Simulation summary

cubic antiperovskite Mg3NSb (on the lattice of Mg3NBi) was studied in DSH, where its calculated band gap E_g equals 1.23 eV. Experiment gives Mg3NSb (Pm-3m) a smallest direct gap of 1.3 eV (film, 295 K, optical absorption onset).